{"compound": "Sc4Pd2In5", "space_group": "P2/m, No. 10", "method": "r²SCAN", "heat of formation [eV/atom]": -0.66}
{"compound": "Cd3Te2Se", "space_group": "Cc, No. 9", "method": "r2SCAN+rVV10", "density [g/cm3]": 5.74, "decomposition energy (negative if stable) [meV per atom]": 7, "E_coh [eV/atom]": 2.53}
{"compound": "Cs3BAs2", "space_group": "C2/c, No. 15", "method": "HSE06", "volume [A^3/atom]": 40.1}
{"compound": "Ag2CdSnTe4", "space_group": "I-4, No. 82", "system": "temperature: 900, bands: hse06, carriers: electrons, doping: 19", "method": "r2SCAN's bands fitted to HSE06's (with spin-orbit coupling)", "HSE06 band gap of the underlying bands, including spin–orbit coupling [eV]": 0.55}
{"compound": "FeSiB", "space_group": "C2/m", "system": "double counting: fixed, kelvin: 600, wavelength: 633", "method": "r2SCAN+DMFT at 600 K with a fixed double counting", "band gap in the paramagnetic state (DMFT optics) [eV]": 0.0, "DMFT reflectance at 633 nm [%]": 48, "DMFT-calculated linear absorption coefficient for 633 nm light [per μm]": 46.4, "DMFT optical spectral weight below 0.5 eV relative to band theory [%]": 74, "solar absorptance αs of the smooth metallic surface (DMFT) [%]": 53, "visible light transmittance of a 10 nm metal film (DMFT) [%]": 23}
{"compound": "Mg2Cd2Te3Se", "space_group": "Cm, No. 8", "method": "r2SCAN+rVV10", "bulk modulus B0 [GPa]": 43}
{"compound": "Hf4TiN5", "space_group": "R-3m, No. 166", "method": "r²SCAN", "volume [A^3/atom]": 11.2}
{"compound": "ZrW2", "space_group": "Fd-3m, No. 227", "system": "(211)-oriented surface", "method": "r²SCAN", "surface energy σ [J/m^2]": 3.26}
{"compound": "Mg2Al2S5", "space_group": "P-3m1, No. 164", "method": "a fit to the RPA's screening (on r2SCAN's bands)", "screening parameter μ [Å⁻¹]": 1.25}
{"compound": "La2GeCl2", "space_group": "P-3m1, No. 164", "system": "temperature: 900, bands: hse06, carriers: electrons, doping: 19", "method": "strained cells' stresses (r2SCAN+rVV10)", "AMSET input longitudinal modulus [GPa]": 68}
{"compound": "CdAlSbTe", "space_group": "R3m, No. 160", "method": "r2SCAN+rVV10", "volume [A^3/atom]": 31.7}
{"compound": "YGeH", "space_group": "Cmcm, No. 63", "method": "r2SCAN, with independent particles", "k (film, λ = 193 nm)": 2.18, "index of refraction of the film at 193 nm": 1.37}
{"compound": "Sc3Co2Ge3", "space_group": "Cmcm, No. 63", "method": "r²SCAN", "modulus of elasticity in shear [GPa]": 73, "modulus of elasticity in tension [GPa]": 181}
{"compound": "Cd4ZnTe5", "space_group": "R3m, No. 160", "system": "(11-20)-oriented surface", "method": "r2SCAN+rVV10", "surface energy σ [J/m^2]": 0.36}
{"compound": "h-GaTe", "method": "Boltzmann equation in r2SCAN+rVV10", "off-diagonal share of the lattice thermal conductivity at 300 K from r2SCAN Boltzmann transport [%]": 0.30, "r2SCAN Boltzmann-transport lattice thermal conductivity anisotropy (highest/lowest direction) at 300 K": 10.01, "κ_lat along the lowest-conductivity axis (T = 300 K, BTE, r²SCAN) [W m⁻¹ K⁻¹]": 1.79, "average phonon broadening relative to mode frequency at 300 K from the BTE with the r2SCAN functional [%]": 0.63, "average lattice thermal conductivity at 300 K from the Boltzmann transport equation with r2SCAN [W m⁻¹ K⁻¹]": 12.54, "measured": "GaTe (C2/m): thermal conductivity 8 W/(m K) (single crystal, 300 K, laser flash)"}
{"compound": "CaTa2O6", "space_group": "Pnma, No. 62", "method": "HSE06", "net spin moment [μ_B/atom]": 0.00}